Calculated properties

[DFT (PBEsol)] PbTiCl3I3, 2D form, under an in-plane biaxial strain of +0.8%: strain energy per atom = -0.055 meV atom⁻¹, average in-plane stress (tensile positive) = 0.113 N/m
[DFT (PBE)] orthorhombic Zn6CN2Te in Pmn2_1, (100)-plane biaxial strain: +3.6%: longest Zn–neighbour distance in the first coordination sphere = 2.064 angstrom, out-of-plane strain ε⊥ for the (100) orientation = -3.018 %
[DFT (r2SCAN)] cubic Rb4MgMn3F12 in Im-3m: maximum local spin moment = 4.620 μB
[DFT (PBE)] tetragonal ordered Hf0.5Zr0.5O2 in I4_1/a: CBM effective mass = 0.87 m₀
[PET-OMat-S (machine-learned potential)] HfSnSeS3, 2D form, uniaxially strained in-plane by +1.6%, normal to a shortest lattice vector, remaining dimensions unchanged: strain energy per atom = 1.810 meV atom⁻¹, uniaxial membrane stress (negative in compression) = 0.888 N/m
[r²SCAN+D3(BJ)] 4H-SnS2 (remark: doubtful: it includes the strain energy of another functional's geometry): total energy with respect to the Fd-3m structure = 0.11 meV atom⁻¹
[PET-MAD-S 1.6 (machine-learned potential)] orthorhombic Ti2W3 in Fmmm, (010)-plane biaxial strain: -1.5%: strain energy per atom = 6.548 meV atom⁻¹, average of the two in-plane principal stresses (tension taken as positive) = -4.513 GPa
[SevenNet-l3i5 (machine-learned potential)] tetragonal ordered Al0.25In0.5Ga0.25As in P-42m, +1.6% uniaxial deformation along [001], cell otherwise fixed: wavenumber of the lowest-lying optical phonon at the Brillouin zone centre (negative if imaginary) = 55.23 cm-1
[non-SCC DFTB (tight binding)] high cristobalite (SiO2), -2.4% [111] uniaxial strain (remark: without LO-TO splitting): highest phonon wavenumber at q = 0 (without LO–TO splitting) = 1304 cm-1; vs measured: unstrained SiO2 (P42/mnm): highest zone-centre phonon 966.2 cm⁻¹ (Raman)
[vdW-DF] rhombohedral Sn3PtS8 in R-3m, (0001)-plane biaxial strain: +1.6% (remark: without LO-TO splitting): highest phonon wavenumber at q = 0 (without LO–TO splitting) = 304 cm-1
[PET-OMat-S (machine-learned potential)] tetragonal LaIn6 in P4/nbm, +1.5% [100] uniaxial strain: strain energy per atom = 1.032 meV atom⁻¹, applied uniaxial stress (σ > 0 for tension) = 0.776 GPa
[SevenNet-0 (machine-learned potential)] monoclinic Hf4PtZn in C2/m: E_form = -0.5 eV atom⁻¹
[DFT (PBE)] tetragonal TbNi2Sb2 in P4/nmm: E_form = -0.6 eV atom⁻¹
[SevenNet-l3i5 (machine-learned potential)] tetragonal PbSnZr2O6 in P4/mmm: wavenumber of the lowest-lying optical phonon at the Brillouin zone centre (negative if imaginary) = -164.3 cm-1
[DFT-LDA] monoclinic SnSi5Ge6 in Pm, -0.8% [100] uniaxial strain (remark: doubtful: the gap is so narrow that the bands may be inverted): CBM effective mass = 0.26 m₀
[RPBE+D3] GaAlSb2 in Cm (remark: doubtful: it includes the strain energy of another functional's geometry): E_form = -0.2 eV atom⁻¹
[rSCAN] MnP-type NiSi in Pnma, (001)-plane biaxial strain: -1.2%: density of states within about 0.2 eV of the Fermi energy = 0.262 states/eV per atom
[PET-OMAD-S (machine-learned potential)] In3Ga2AlN6 in Cm: E_form = -0.4 eV atom⁻¹
[DFT (PBE)] tetragonal CuCo7 in P4/mmm, (001)-plane biaxial strain: -0.5%: magnetic moment per atom = 1.4 μB/atom
[HSE06@PBE] GaBS2 in P-6m2, +2.4% biaxial strain in the (0001) plane: theoretical smallest direct gap = 3.019 eV
[DFT (PBEsol)] C15 ZrZn2 in Fd-3m, at 2.5 GPa: wavenumber of the lowest-lying optical phonon at the Brillouin zone centre (negative if imaginary) = 103.8 cm-1
[HSE06@PBE] alpha-GeTe: theoretical smallest direct gap = 0.768 eV
[PBE+D3(BJ)] InGaS2 in R3m, +2% biaxial strain in the (0001) plane: wavenumber of the lowest-lying optical phonon at the Brillouin zone centre (negative if imaginary) = 56.31 cm-1
[DFT (PBEsol)] YSb in F-43m: vt (polycrystal) = 0.716 km/s, elastic-constant Debye temperature TD = 70.97 K
[PBE0@PBE] BaSnZr2O6 in P4/mmm, at 4 GPa: theoretical VBM–CBM gap = 5.0 eV
[PET-MAD-S 1.6 (machine-learned potential)] trigonal Ga2AlSb3 in P3m1: average volume per atom = 29 Å3/atom
[PET-OMat-S (machine-learned potential)] trigonal ordered Mg0.5Zn0.5S0.5Se0.5 in P3m1 (remark: without LO-TO splitting): highest phonon wavenumber at q = 0 (without LO–TO splitting) = 333 cm-1
[DFT (PBE)] orthorhombic YMnSb in Pnma: magnetic moment per atom = 1.0 μB/atom
[PET-OMAD-S (machine-learned potential)] trigonal Ge3C in P3m1 (remark: without LO-TO splitting): highest phonon wavenumber at q = 0 (without LO–TO splitting) = 648 cm-1
[PBE+D3(BJ)] WS2 in P63/mmc: wavenumber of the lowest-lying optical phonon at the Brillouin zone centre (negative if imaginary) = 29.22 cm-1, average electronic part of the relative permittivity = 11.63, static refractive index n(0) averaged over directions = 3.410; vs measured: refractive index 2.44 (layered, uniaxial, at 1550 nm, along c, spectroscopic ellipsometry); WS2 (3R, R3m): electronic permittivity 6.8 (along c, 77 K, derived from reflectance at 0.83 um, liquid-nitrogen temperature)
[MACE-MPA-0 (machine-learned potential)] hexagonal Ca3Ag3PAs2 in P-6: C44 = 36.72 GPa, VRH Poisson's ratio = 0.255, longitudinal acoustic velocity (polycrystalline average) = 4.531 km/s, vt (polycrystal) = 2.598 km/s, elastic-constant Debye temperature TD = 309.6 K
[PET-OMAD-S (machine-learned potential)] monoclinic Sn3GeSi8 in Cm: average volume per atom = 23 Å3/atom